Formula & Space group & Case & experiment & Theory & Calculated band gap [eV] \\
\hline
GeSi3 & P-4m2 & +1.6% uniaxial strain along [100] & - & hybrid DFT (HSE06) & 0.94 \\
ordered ZrSi$_{0.5}$Ge$_{0.5}$O$_4$ & I$\bar{4}$m2, No. 119 & ε$_{biax}$ = -1% in the (110) plane & - & DFT (PBEsol) & 4.69 \\
PdPt3Te4 & C2/m & - & - & DFT (LDA) & 0.00 \\
strontium gallium tin silicide (Sr$_3$Ga$_2$SnSi) & Imm2, No. 44 & - & - & DFT (PBEsol) & 0.00 \\
scandium zirconium germanide (ScZr$_3$Ge$_2$) & P$\bar{4}$m2, No. 115 & - & - & hybrid DFT (HSE06) & 0.00 \\
Ca-Cu-Au compound CaCu$_2$Au$_3$ & P6/mmm, No. 191 & in the CaCu$_2$Zn$_3$ lattice & - & HISS & 0.00 \\
MnGa2Se4 & I-4 & - & band gap = 2.5 eV (single crystal, 298 K, optical absorption edge) & hybrid DFT (HSE06) & 2.27 \\
BeGeN$_2$ & I$\bar{4}$2d, No. 122 & ε$_{biax}$ = -0.8% in the (100) plane & unstrained BeGeN2 (Pmc21): band gap = 4.9 eV (powder, diffuse reflectance) & DFT (r2SCAN) & 3.72 \\
Ag2CdGeSe2S2 & P1 & - & - & M06 & 2.10 \\
strontium indium fluoride (SrInF$_5$) & P$\bar{1}$, No. 2 & - & - & HISS & 6.86 \\
Al$_4$N$_3$P & P3m1, No. 156 & at a pressure of 9 GPa & - & hybrid DFT (HSE06) & 0.00 \\
Mg-Ga compound Mg$_2$Ga & P$\bar{6}$2m, No. 189 & in the Mg$_2$Si lattice & - & DFT (PBEsol) & 0.00 \\